Simulation summary

ordered PbGe₀.₅Si₀.₅O₄ (C2/m, No. 12); vdW-DF-C09; ΔHf: -1.54 eV per atom
ordered Sn₀.₂₅Si₀.₂₅Ge₀.₅ (P3m1, No. 156); rSCAN (remark: doubtful: it includes the strain energy of another functional's geometry); ΔHf: 0.10 eV per atom
TiNbN₂ (Pmm2, No. 25); DFT (PBEsol); ΔHf: -1.48 eV per atom
Sc₂Ge₂Te₅ (P3̄m1, No. 164); r2SCAN meta-GGA (remark: doubtful: it includes the strain energy of another functional's geometry); ΔHf: -0.76 eV per atom
Na9Ga4 (Cmcm); r2SCAN meta-GGA; ΔHf: -0.03 eV per atom
Ni4CuAl3 (P4/mmm); DFT (PBEsol); ΔHf: -0.53 eV per atom
HfNbCN (P3m1, No. 156); r2SCAN meta-GGA; ΔHf: -0.85 eV per atom
PdSn₄ (Ccce, No. 68); DFT (PBE); ΔHf: -0.23 eV per atom; vs experiment: formation enthalpy = -135 kJ/mol